Computed values

orthorhombic ordered Mg₀.₅Zn₀.₅O (#31); DFT (LDA); calculated band gap 1.82 eV; vs experimental value: Mg0.5Zn0.5O (alloy): band gap = 4.5 eV (film, metastable solid solution)
orthorhombic As1 Mn1 (#62); LAK; density of states within about 0.4 eV of the Fermi level 0.550 states/eV per atom; spin polarisation near the Fermi level -19.00 %; largest spin moment on one atom 2.690 μB; vs experimental value: As1 Mn1 (P63/mmc): ordered moment = 3.3 μB (for Mn, at 4 K, by neutron diffraction)
triclinic Al2 Ga1 In1 N12 Sc8 (#2), -1.5% (001) biaxial strain; PET-OMat-S (machine-learned potential); energy relative to the unstrained cell 7.441 meV/atom; mean in-plane stress, positive in tension -7.364 GPa
HfSnS4 (P-3m1), +1% uniaxial strain along [11-20], other dimensions held; PBE+D3(BJ); mean distance to the nearest neighbour 2.559 Å; shortest distance from S to its first shell of neighbours 2.547 Å; longest distance from S to its first shell of neighbours 2.583 Å
orthorhombic Au2 P1 Sb1 Sn1 (#38); DFT-PBE; density of states within about 0.2 eV of the Fermi level 0.307 states/eV per atom
monoclinic Hf2 Ni1 Si4 Ti1 (#6); DFT (r2SCAN); volume 15.8 Å³/atom
tetragonal Hf1 O6 Sn1 Sr2 (#87); WC (remark: doubtful: it includes the strain energy of another functional's geometry); formation energy -2.98 eV/atom
orthorhombic Cd1 Mn1 Te2 (#31); DFT-PBE (remark: not the ground state); lattice constant a 4.585 Å; lattice constant b 7.866 Å; lattice constant c 7.487 Å; density 5.197 g/cm³; mean distance to the nearest neighbour 2.762 Å; shortest distance from Cd to another atom 2.848 Å
chalcopyrite AgGaS₂, +1% (001) biaxial strain; DFT-PBE (remark: without LO-TO splitting); highest zone-center phonon frequency 343 cm-1; vs experimental value: unstrained AgGaS2 (I-42d): highest zone-centre phonon = 368.3 cm⁻¹ (E(TO) mode)
WReS4, sheet, -1% uniaxial strain in its plane, at right angles to a shortest lattice vector; DFT (LDA); work function 4.55 eV
rhombohedral Al1 O3 Y1 (#160); DFT (LDA); calculated smallest direct gap 2.063 eV
VW2NbS8 (Pmm2), -1% uniaxial strain along [100]; PBE+D3(BJ) (remark: doubtful); largest spin moment on one atom 0.772 μB
Si7C (P-43m), -0.8% biaxial strain in the (111) plane; DFT-PBEsol; density of states within about 0.2 eV of the Fermi level 0.066 states/eV per atom; energy relative to the unstrained cell 1.719 meV/atom; mean in-plane stress, positive in tension -2.024 GPa
trigonal S3 Se3 Ti2 Zr1 (#156); rev-vdW-DF2 (remark: doubtful); density of states within about 0.2 eV of the Fermi level 0.226 states/eV per atom
monoclinic Co1 O9 Sr3 Ta2 (#5); PBE+U; net magnetic moment 0.20 μB/atom
GeSb2S2Te2, sheet, +1.6% biaxial strain in its plane; DFT (r2SCAN) (remark: doubtful); electron affinity 5.65 eV
trigonal Cd3 S1 Se1 Te1 (#156), +1.5% (0001) biaxial strain; SCAN (remark: doubtful: the cell may not be fully relaxed); calculated smallest direct gap 0.362 eV
trigonal Ga2 La1 O6 Y1 (#164); DFT-PBE; formation energy -2.65 eV/atom
monoclinic Al2 Mg3 N4 (#15), +1% (100) biaxial strain; DFT-PBE (remark: doubtful); hole mass (harmonic mean over directions) 0.715 m_e
rhombohedral C1 Ge2 Si1 (#160); MACE-MPA-0 (machine-learned potential); volume 16.0 Å³/atom
rhombohedral B6 N5 P1 (#146), -3.6% (0001) biaxial strain; revPBE; calculated smallest direct gap 3.453 eV
tetragonal Fe1 N1 (#139); revPBE; calculated band gap 0.00 eV
IrAl5 (R-3c), -0.8% biaxial strain in the (0001) plane; DFT-PBE; calculated band gap 0.00 eV
tetragonal Co1 Ni1 Si4 (#141); PW91 (remark: doubtful: it includes the strain energy of another functional's geometry); formation energy -0.41 eV/atom
monoclinic Cu1 Hf1 P1 Zr1 (#11); DFT-PBEsol; density of states within about 0.2 eV of the Fermi level 0.655 states/eV per atom
monoclinic In6 S1 Se4 Te1 (#8); HSE06@PBE; calculated band gap 1.15 eV
wurtzite AlN (P63mc); PBEsol+SOC; calculated smallest direct gap 3.980 eV; vs experimental value: band gap = 6.2 eV (2H, direct)
Al4TeSeS2 (P3m1), +2% uniaxial strain along [11-20]; PBE+D3(BJ) (remark: doubtful: the gap is so narrow that the bands may be inverted); hole mass (harmonic mean over directions) 0.304 m_e
AlNbO4 (Imm2), +2% biaxial strain in the (001) plane; DFT-PBE; volume 17.1 Å³/atom
LaMnSi2 (Cmcm), +2.4% biaxial strain in the (100) plane; DFT-PBE; volume 19.1 Å³/atom; vs experimental value: unstrained LaMnSi2 (Cmcm): volume = 18.86 Å³/atom (293 K, diffraction)
Zn3Cd4SeTe6 (Cm); DFT-PBEsol; formation energy -0.41 eV/atom
WMo2N3 (P-6m2); DFT-PBEsol; density of states within about 0.4 eV of the Fermi level 0.451 states/eV per atom